Calculated properties

Calculations on MgPd6Au in P4/mmm with PBEsol yield a lattice parameter a of 3.912 Å, a cell length c of 7.851 Å, a ρ_calc of 11.88 g/cm^3 and an avg. NN distance r_NN of 2.757 Å. Calculations on CdAuSb in P4/nmm (at p = 2 GPa) with LDA yield a lattice parameter a of 5.009 Å, a cell length c of 5.549 Å, a ρ_calc of 10.29 g/cm^3, an avg. NN distance r_NN of 2.776 Å, a smallest first-neighbour distance of antimony of 2.778 Å and a longest Sb bond length in the first coordination shell of 2.956 Å. With r²SCAN, we obtain for ε-Ti2N a lattice parameter a of 4.943 Å, a cell length c of 3.028 Å, a ρ_calc of 4.927 g/cm^3 and an avg. NN distance r_NN of 2.075 Å. When Ti2N (P42/mnm) is measured, a = 4.94, c = 3.03 Å (ε, tetragonal) and the density is 4.91 g/cm³ (X-ray density). Calculations on Hf2Zr3O10 in I4/mmm ((001) in-plane biaxial strain of +1.2%) with PBEsol yield a lattice parameter a of 3.612 Å, a cell length c of 25.13 Å, a ρ_calc of 8.007 g/cm^3, an avg. NN distance r_NN of 2.197 Å, a smallest first-neighbour distance of zirconium of 2.204 Å and a longest Zr bond length in the first coordination shell of 2.206 Å. With PBE, we obtain for pre-perovskite PbTiO3 in I4/m (-1.5% biaxial strain in the (001) plane) a lattice parameter a of 12.49 Å, a cell length c of 3.828 Å, a ρ_calc of 6.741 g/cm^3, an avg. NN distance r_NN of 1.930 Å, a smallest first-neighbour distance of oxygen of 1.779 Å and a longest O bond length in the first coordination shell of 1.975 Å. Measurements on unstrained PbTiO3 (I4/m) find a = 12.385, c = 3.82 Å (293 K, synchrotron powder diffraction). Measurements on unstrained PbTiO3 (macedonite, tetragonal perovskite, P4mm) find a density of 7.82 g/cm³. With PBE, we obtain for Mo2RuCoSi2 in Pmmm (+2.4% biaxial strain in the (001) plane) a lattice parameter a of 3.934 Å, a unit-cell edge length b of 4.219 Å, a cell length c of 5.719 Å, a ρ_calc of 7.137 g/cm^3, an avg. NN distance r_NN of 2.448 Å and a smallest first-neighbour distance of silicon of 2.406 Å. With PBE+U, we obtain for Sr5V4O15 in P-3m1 a lattice parameter a of 5.496 Å and a cell length c of 11.29 Å. With PBE, we obtain for Hf4ZrC2N3 in Imm2 (+0.5% biaxial strain in the (001) plane) a lattice parameter a of 3.281 Å, a unit-cell edge length b of 4.612 Å, a cell length c of 16.25 Å, a ρ_calc of 11.77 g/cm^3, an avg. NN distance r_NN of 2.277 Å and a smallest first-neighbour distance of zirconium of 2.306 Å. With PBE, we obtain for Ti8Si5Ge3 in Pm ([010] axis strained uniaxially by +2%) a lattice parameter a of 7.460 Å, a unit-cell edge length b of 3.603 Å, a cell length c of 9.417 Å, a ρ_calc of 4.961 g/cm^3, an avg. NN distance r_NN of 2.598 Å and a smallest first-neighbour distance of titanium of 2.588 Å. With PBE+U, we obtain for MnPdAs2O7 in C2/c a lattice parameter a of 13.67 Å, a unit-cell edge length b of 5.399 Å, a cell length c of 9.257 Å and a lattice angle β of the conventional cell of 100.7 degrees. With PBE+U, we obtain for Y4Cr3O12 in R-3 a lattice parameter a of 5.405 Å and a cell length c of 25.29 Å. Calculations on Fe5CoSe6 in P-3m1 ([11-20] axis strained uniaxially by +0.75%) with PBE yield a lattice parameter a of 3.802 Å, a cell length c of 15.13 Å, a ρ_calc of 7.084 g/cm^3, an avg. NN distance r_NN of 2.484 Å, a smallest first-neighbour distance of selenium of 2.498 Å and a longest Se bond length in the first coordination shell of 2.595 Å.